trigonal CsBiO (space group No. 164); HSE06 with spin-orbit coupling; calculated electronic band gap 0.4 eV
cubic Ba2RhNbO6 (space group No. 225); DFT (r2SCAN); calculated electronic band gap 1.4 eV
protoenstatite (MgSiO3); DD-RSH-CAM; calculated electronic band gap 9.1 eV; vs experimental value: MgSiO3 (enstatite, Pbca): band gap 8.8 eV (300 K, normal-incidence specular reflectance)
CuTiO3 (space group P-1); r²SCAN+U; calculated electronic band gap 1.2 eV
triclinic Cu2ZrO4 (space group No. 2); DFT (r2SCAN); calculated electronic band gap 0.6 eV
orthorhombic BaCr2Te4 (space group No. 59); DFT (r2SCAN); calculated electronic band gap 0.6 eV
Mg3SbN (space group P-3m1); DFT (r2SCAN); calculated electronic band gap 0.9 eV; vs experimental value: Mg3SbN (Pm-3m): smallest direct gap 1.3 eV (film, 295 K, optical absorption onset)
trigonal MgTeO3 (space group No. 163); hybrid DFT (HSE06); calculated electronic band gap 4.5 eV
hexagonal Mg3ScN3 (space group No. 194); DFT (r2SCAN); calculated electronic band gap 2.3 eV
monoclinic Bi2Fe2O5 (space group No. 9); r²SCAN+U+rVV10; calculated electronic band gap 1.4 eV
orthorhombic MgCN2 (space group No. 63); DD-RSH-CAM; calculated electronic band gap 6.3 eV
orthorhombic Hg2CdSeS2 (space group No. 36); G0W0 with spin-orbit coupling; calculated electronic band gap 0.7 eV
triclinic GaTe3Cl4 (space group No. 1); DD-r²SCANH with spin-orbit coupling; calculated electronic band gap 2.4 eV
orthorhombic Ga2N (space group No. 20); DFT (r2SCAN); calculated electronic band gap 0.0 eV
CaTcSiO5 (space group C2/c); hybrid DFT (HSE06); calculated electronic band gap 2.9 eV
Sr3MgPtO6 (space group R-3c); hybrid DFT (HSE06); calculated electronic band gap 4.5 eV